- SnGe2Si3N8 in #12, +2.4% uniaxial strain parallel to [100]: PBEsol average volume per atom 9.8 Å^3/atom
- Mg2WB6 in #191: PET-OMat-S (machine-learned potential) enthalpy of formation -0.18 eV per atom
- wurtzite BN, +2.4% uniaxial strain parallel to [1-100]: PET-OMAD-S (machine-learned potential) energy relative to the unstrained structure 8.581 meV atom⁻¹, uniaxial tensile stress (negative in compression) 19.33 GPa
- Mg2Zn5O7 in #160: r2SCAN lattice parameter along the a axis 3.226 Å, lattice parameter c 55.24 Å, density 4.878 g/cm³, mean NN distance 1.972 Å, shortest Mg nearest-neighbour distance 1.963 Å, longest Mg–neighbour distance in the first coordination sphere 1.974 Å
- TiO2 in #152: PBE static εr 8.5; vs observed: TiO2 (rutile, P42/mnm): static permittivity 96 (293 K, 1 kHz to 100 MHz)
- 2H-CuAlO2 in P63/mmc, -1.2% biaxial strain in the (0001) plane: rigid-ion Morse (force field) average volume per atom 9.6 Å^3/atom; vs observed: unstrained CuAlO2 (P63/mmc): volume 9.99 Å³/atom (diffraction)
- Nb3Fe3Ga2C2 in P-4m2: MACE-MPA-0 (machine-learned potential) average volume per atom 13.3 Å^3/atom
- Zn3BiPAs2 in #187: MACE-MPA-0 (machine-learned potential) lowest ω_opt(Γ) (< 0 if imaginary) -44.92 cm-1